MACE-MPA-0 (machine-learned potential) gives PtAu2Cu4 (space group I4/mmm) a volume per atom of 15.8 Å^3/atom.
PET-MAD-S 1.6 (machine-learned potential) gives PtPd (space group P63/mmc) a volume per atom of 15.2 Å^3/atom.
Experimentally, Mo3Pt (Pm-3n) has a volume of 15.50 Å³/atom (diffraction). PBEsol gives A15 Mo3Pt (space group Pm-3n) a volume per atom of 15.2 Å^3/atom.
BEEF-vdW gives the vanadium indium zinc carbide V₄InZnC₂ (space group #187) a volume per atom of 12.8 Å^3/atom.
r2SCAN predicts that K₂CoF₂Br₂ (space group #12) has a volume per atom of 22.6 Å^3/atom.
rVV10 predicts that the hafnium tin telluride HfSn₂Te₆ (space group #148) (2 GPa) has a volume per atom of 31.5 Å^3/atom.
mBEEF predicts that Z phase (TaCrN) has a volume per atom of 10.8 Å^3/atom.
PBEsol predicts that the Hf-Pd-Ag compound Hf₂Pd₃Ag (space group #99) (ε_[001] = +1%, uniaxial) has a volume per atom of 16.9 Å^3/atom.
HSE06 gives the indium yttrium oxide InYO₂ (space group #194) a volume per atom of 16.6 Å^3/atom.
PBEsol gives RhAsSe (space group P213) a volume per atom of 17.3 Å^3/atom.
r2SCAN gives the La-In compound La₇In (space group #225) a volume per atom of 34.1 Å^3/atom.
HSE06 gives BeInAlSe3S (space group P1) a volume per atom of 23.4 Å^3/atom.
HSEsol predicts that the Mn-Co-Pb compound MnCo₂Pb (space group #225) (remark: doubtful) has a volume per atom of 15.3 Å^3/atom.
In the lab, unstrained HfSiO4 (I41/amd) shows a volume of 10.73 Å³/atom (diffraction). SCAN+rVV10 gives hafnon (HfSiO₄) (ε_[001] = +1.5%, uniaxial) a volume per atom of 10.6 Å^3/atom.
PBEsol gives the cadmium tin zinc telluride Cd₂SnZn₂Te₅ (space group #44) a volume per atom of 33.3 Å^3/atom.
PBEsol predicts that the Pt-Cu-Ga compound Pt₂CuGa (space group #47) has a volume per atom of 13.8 Å^3/atom.
PBEsol gives the Sc-Ag-Ga compound ScAgGa₂ (space group #225) a volume per atom of 17.1 Å^3/atom.
SevenNet-l3i5+D3(BJ) (machine-learned potential) gives the lutetium selenide Lu₂Se₃ (space group #167) a volume per atom of 26.5 Å^3/atom.
MACE-MPA-0 (machine-learned potential) gives the Pd-Cu-Ga compound PdCu₂Ga (space group #123) a volume per atom of 13.5 Å^3/atom.
PBEsol predicts that Ga₂AsSb (space group #129) has a volume per atom of 21.0 Å^3/atom.
Experimentally, Ir (Fm-3m) has a volume of 14.15 Å³/atom (diffraction). TPSS predicts that Ir (space group #166) has a volume per atom of 14.4 Å^3/atom.
r2SCAN gives the Ti-Nb-Mo-Al compound TiNbMoAl₅ (space group #123) a volume per atom of 15.8 Å^3/atom.
mBEEF predicts that Ba3Si5 (space group P-62m) has a volume per atom of 28.6 Å^3/atom.
vdW-DF gives the lithium copper gallium selenide LiCuGa₂Se₄ (space group #82) (ε_[110] = +0.75%, uniaxial) a volume per atom of 25.0 Å^3/atom.